With HSE06+D3, we obtain for InSbS3 [Cmc21] a calculated band gap of 1.04 eV.
With an optimally tuned hybrid with spin-orbit coupling, we obtain for Cd2 O4 Zr1 [P4_322, tetragonal] a calculated band gap of 3.90 eV.
Calculations on ZnBe2S3 [Fdd2] with r²SCAN+rVV10 yield a calculated band gap of 3.49 eV.
With HSE06, we obtain for indium(I) tetraiodoindate(III) [Pnna, orthorhombic] a calculated band gap of 2.80 eV.
Calculations on Se6 Si1 Sn4 [Cc, monoclinic] with DD-r²SCANH with spin-orbit coupling yield a calculated band gap of 1.62 eV.
In experiments on HfS3 (P21/m), the optical gap is 2.8 eV (ZrSe3 type, optical absorption). With HSE06, we obtain for hafnium trisulphide [P2_1/m, monoclinic] a calculated band gap of 1.94 eV.
Calculations on ordered Mg0.75Hg0.25Se [P-43m, cubic] with DD-RSH-CAM with spin-orbit coupling yield a calculated band gap of 2.90 eV.
Measurements on Li2PdO3 (C2/m) find a band gap of 2.29 eV (UV-vis diffuse reflectance). Calculations on Li2PdO3 [C2/m] with HSE06 yield a calculated band gap of 3.29 eV.
With HSE06, we obtain for K6 Mg1 Te4 [P6_3mc, hexagonal] a calculated band gap of 2.73 eV.
With r2SCAN, we obtain for Al1 In1 Te4 Zn1 [I-4, tetragonal] a calculated band gap of 1.53 eV.
With HSE06, we obtain for ordered Sr0.25Ca0.75O [C2/m, monoclinic] a calculated band gap of 5.13 eV.
With r²SCANh, we obtain for kyawthuite (bismuth antimonate) a calculated band gap of 4.30 eV.